ordered Cd₀.₅Zn₀.₅S (space group R3m) by WC → volume 22.2 Å³/atom
Cd₂HgS₃ (space group Imm2), under biaxial strain of -1.5% in the (001) plane by Stillinger-Weber (force field) → volume 24.5 Å³/atom
K₂CuPCl₆ (space group Fm3̄m) by SevenNet-l3i5 (machine-learned potential) → volume 24.5 Å³/atom
ordered In₀.₅Al₁.₅O₃ (space group R3) by DFT-PBEsol → volume 9.5 Å³/atom
Co4SnP (space group P-6m2), at 4 GPa by DFT-PBE → volume 11.9 Å³/atom
Bi₂CuSn (space group Pm) by DFT-PBEsol → volume 25.5 Å³/atom
Hf2ZrTiSi4 (space group Pm), +0.75% biaxial strain in the (100) plane by PET-OMAD-S (machine-learned potential) → volume 16.5 Å³/atom
TiSnSi2O8 (space group Pmmn) by SevenNet-0 (machine-learned potential) → volume 9.8 Å³/atom
AsGa₂AlN₄ (space group P4̄m2), 9 GPa by DFT-PBE → volume 12.0 Å³/atom
NiSc (space group Pm3̄m), under biaxial strain of +1.5% in the (001) plane by MACE-MPA-0 (machine-learned potential) → volume 16.3 Å³/atom; vs measured: unstrained NiSc (Pm-3m): volume = 15.94 Å³/atom (diffraction)
InGa₂AlP₄ (space group Cm) by DFT (LDA) → volume 21.2 Å³/atom
Ga₅BN₄As₂ (space group P3m1) by DFT-r2SCAN → volume 13.5 Å³/atom
Rb₂TiF₆ (space group P3̄m1) by LDA+U → volume 14.5 Å³/atom
AlN by DFT-PBEsol → volume 10.5 Å³/atom; vs measured: volume = 10.43 Å³/atom (diffraction)
LaIn2BO6 (space group R32) by DFT-PBE → volume 13.2 Å³/atom
TaNbP2 (space group Pmm2) by optB88-vdW → volume 16.2 Å³/atom